At the an estimate of Ce³⁺'s light (r2SCAN+U ΔSCF and a learned potential's force constants) level, CaGeN2 (I-42d) shows an estimated Stokes shift for trivalent cerium of 0.16 eV and a predicted full width at half maximum of each of the two Ce³⁺ emission sub-bands at 300 K of 160 meV.

At the an estimate of Ce³⁺'s light (PBEsol ΔSCF and a learned potential's force constants) level, YAl(BO3)2 (R-3) shows an estimated Stokes shift for trivalent cerium of 0.19 eV and a predicted full width at half maximum of each of the two Ce³⁺ emission sub-bands at 300 K of 187 meV.

At the an estimate of Ce³⁺'s light (PBEsol ΔSCF and a learned potential's force constants) level, K3GdI6 (C2) shows an estimated Stokes shift for trivalent cerium of 0.13 eV and a predicted full width at half maximum of each of the two Ce³⁺ emission sub-bands at 300 K of 139 meV.

According to an estimate of Ce³⁺'s light (r2SCAN+U ΔSCF and a learned potential's force constants), Cs2BaSrI6 (P2_1/c) has an estimated Stokes shift for trivalent cerium of 0.11 eV and a predicted full width at half maximum of each of the two Ce³⁺ emission sub-bands at 300 K of 127 meV.

According to an estimate of Ce³⁺'s light (r2SCAN+U ΔSCF and a learned potential's force constants), Ca3PI3 (I4_132) has an estimated Stokes shift for trivalent cerium of 0.17 eV and a predicted full width at half maximum of each of the two Ce³⁺ emission sub-bands at 300 K of 160 meV.

According to an estimate of Ce³⁺'s light (r2SCAN+U ΔSCF and a learned potential's force constants), LiSrCaMg2AlN4 (P21/m) has an estimated Stokes shift for trivalent cerium of 0.20 eV and a predicted full width at half maximum of each of the two Ce³⁺ emission sub-bands at 300 K of 189 meV.

According to an estimate of Ce³⁺'s light (r2SCAN+U ΔSCF and a learned potential's force constants), Li2CaAl2O2N2 (P4_2/m) has an estimated Stokes shift for trivalent cerium of 0.19 eV and a predicted full width at half maximum of each of the two Ce³⁺ emission sub-bands at 300 K of 178 meV.

According to an estimate of Ce³⁺'s light (r2SCAN+U ΔSCF and a learned potential's force constants), LaLu(CN2)3 (R3c) has an estimated Stokes shift for trivalent cerium of 0.12 eV and a predicted full width at half maximum of each of the two Ce³⁺ emission sub-bands at 300 K of 146 meV.

According to an estimate of Ce³⁺'s light (PBEsol ΔSCF and a learned potential's force constants), Ba2CaSi2O5Br4 (P42_12) (remark: in a strongly distorted host) has an estimated Stokes shift for trivalent cerium of 0.44 eV and a predicted full width at half maximum of each of the two Ce³⁺ emission sub-bands at 300 K of 252 meV.

According to an estimate of Ce³⁺'s light (r2SCAN+U ΔSCF and a learned potential's force constants), LiGdMgSiO4F2 (I4_1/acd) (remark: in a strongly distorted host) has an estimated Stokes shift for trivalent cerium of 0.36 eV and a predicted full width at half maximum of each of the two Ce³⁺ emission sub-bands at 300 K of 249 meV.

At the an estimate of Ce³⁺'s light (PBEsol ΔSCF and a learned potential's force constants) level, K3GdSc2O6 (C2/m) shows an estimated Stokes shift for trivalent cerium of 0.21 eV and a predicted full width at half maximum of each of the two Ce³⁺ emission sub-bands at 300 K of 203 meV.

According to an estimate of Ce³⁺'s light (r2SCAN+U ΔSCF and a learned potential's force constants), La6Sc4GaAl4BO24 (I-4c2) has an estimated Stokes shift for trivalent cerium of 0.43 eV and a predicted full width at half maximum of each of the two Ce³⁺ emission sub-bands at 300 K of 288 meV.

According to an estimate of Ce³⁺'s light (PBEsol ΔSCF and a learned potential's force constants), K2Y3BO4N2 (R-3m) has an estimated Stokes shift for trivalent cerium of 0.21 eV and a predicted full width at half maximum of each of the two Ce³⁺ emission sub-bands at 300 K of 205 meV.

According to an estimate of Ce³⁺'s light (r2SCAN+U ΔSCF and a learned potential's force constants), Rb5Gd2Sc3O10 (C2/m) has an estimated Stokes shift for trivalent cerium of 0.33 eV and a predicted full width at half maximum of each of the two Ce³⁺ emission sub-bands at 300 K of 255 meV.

At the an estimate of Ce³⁺'s light (r2SCAN+U ΔSCF and a learned potential's force constants) level, NaBa4Lu3H6O6 (P2_1/c) shows an estimated Stokes shift for trivalent cerium of 0.46 eV and a predicted full width at half maximum of each of the two Ce³⁺ emission sub-bands at 300 K of 355 meV.

According to an estimate of Ce³⁺'s light (PBEsol ΔSCF and a learned potential's force constants), BaMg2Ga2N4 (P4/m) has an estimated Stokes shift for trivalent cerium of 0.10 eV and a predicted full width at half maximum of each of the two Ce³⁺ emission sub-bands at 300 K of 132 meV.

According to an estimate of Ce³⁺'s light (r2SCAN+U ΔSCF and a learned potential's force constants), SrMg2Al2N4 (P4/m) (site: Sr2) has an estimated Stokes shift for trivalent cerium of 0.17 eV and a predicted full width at half maximum of each of the two Ce³⁺ emission sub-bands at 300 K of 175 meV.

According to an estimate of Ce³⁺'s light (PBEsol ΔSCF and a learned potential's force constants), x-Ca2SiO4 has an estimated Stokes shift for trivalent cerium of 0.22 eV and a predicted full width at half maximum of each of the two Ce³⁺ emission sub-bands at 300 K of 190 meV.

At the an estimate of Ce³⁺'s light (PBEsol ΔSCF and a learned potential's force constants) level, Sr3MgHfSi3O12 (Ia-3) shows an estimated Stokes shift for trivalent cerium of 0.26 eV and a predicted full width at half maximum of each of the two Ce³⁺ emission sub-bands at 300 K of 218 meV.

At the an estimate of Ce³⁺'s light (PBEsol ΔSCF and a learned potential's force constants) level, Na3LaH2O2 (Pmma) shows an estimated Stokes shift for trivalent cerium of 0.52 eV and a predicted full width at half maximum of each of the two Ce³⁺ emission sub-bands at 300 K of 309 meV.

According to an estimate of Ce³⁺'s light (r2SCAN+U ΔSCF and a learned potential's force constants), CaY2MgAl2Hf2O12 (I-42d) has an estimated Stokes shift for trivalent cerium of 0.23 eV and a predicted full width at half maximum of each of the two Ce³⁺ emission sub-bands at 300 K of 203 meV.

According to an estimate of Ce³⁺'s light (r2SCAN+U ΔSCF and a learned potential's force constants), Lu5Si9N17 (P-42m) (remark: in a strongly distorted host) has an estimated Stokes shift for trivalent cerium of 0.15 eV and a predicted full width at half maximum of each of the two Ce³⁺ emission sub-bands at 300 K of 163 meV.

At the an estimate of Ce³⁺'s light (PBEsol ΔSCF and a learned potential's force constants) level, CaY(BO3)(CO3) (P2/c) (site: Ca) shows an estimated Stokes shift for trivalent cerium of 0.25 eV and a predicted full width at half maximum of each of the two Ce³⁺ emission sub-bands at 300 K of 207 meV.

According to an estimate of Ce³⁺'s light (r2SCAN+U ΔSCF and a learned potential's force constants), hingganite-(Y) (YBeSiO4(OH)) has an estimated Stokes shift for trivalent cerium of 0.27 eV and a predicted full width at half maximum of each of the two Ce³⁺ emission sub-bands at 300 K of 217 meV.

According to an estimate of Ce³⁺'s light (r2SCAN+U ΔSCF and a learned potential's force constants), Li4Sr4Ga3AlN8 (Pm) has an estimated Stokes shift for trivalent cerium of 0.27 eV and a predicted full width at half maximum of each of the two Ce³⁺ emission sub-bands at 300 K of 211 meV.

According to an estimate of Ce³⁺'s light (r2SCAN+U ΔSCF and a learned potential's force constants), Sr2LaAlO5 (Ima2) has an estimated Stokes shift for trivalent cerium of 0.32 eV and a predicted full width at half maximum of each of the two Ce³⁺ emission sub-bands at 300 K of 232 meV.

According to an estimate of Ce³⁺'s light (PBEsol ΔSCF and a learned potential's force constants), GdHO (F-43m) has an estimated Stokes shift for trivalent cerium of 0.24 eV and a predicted full width at half maximum of each of the two Ce³⁺ emission sub-bands at 300 K of 265 meV.

At the an estimate of Ce³⁺'s light (r2SCAN+U ΔSCF and a learned potential's force constants) level, δ-Y2Si2O7 (Pnma) shows an estimated Stokes shift for trivalent cerium of 0.34 eV and a predicted full width at half maximum of each of the two Ce³⁺ emission sub-bands at 300 K of 239 meV.

According to an estimate of Ce³⁺'s light (r2SCAN+U ΔSCF and a learned potential's force constants), Ba2Ca3Si2N6 (C2/m) has an estimated Stokes shift for trivalent cerium of 0.29 eV and a predicted full width at half maximum of each of the two Ce³⁺ emission sub-bands at 300 K of 225 meV.

According to an estimate of Ce³⁺'s light (r2SCAN+U ΔSCF and a learned potential's force constants), BaMg3GeN4 (I4/m) has an estimated Stokes shift for trivalent cerium of 0.18 eV and a predicted full width at half maximum of each of the two Ce³⁺ emission sub-bands at 300 K of 167 meV.

According to an estimate of Ce³⁺'s light (r2SCAN+U ΔSCF and a learned potential's force constants), SrCa3Lu8O16 (Pmc2_1) has an estimated Stokes shift for trivalent cerium of 0.46 eV and a predicted full width at half maximum of each of the two Ce³⁺ emission sub-bands at 300 K of 266 meV.

According to an estimate of Ce³⁺'s light (PBEsol ΔSCF and a learned potential's force constants), Ba4SrH4(CN2)3 (C2/m) has an estimated Stokes shift for trivalent cerium of 0.34 eV and a predicted full width at half maximum of each of the two Ce³⁺ emission sub-bands at 300 K of 239 meV.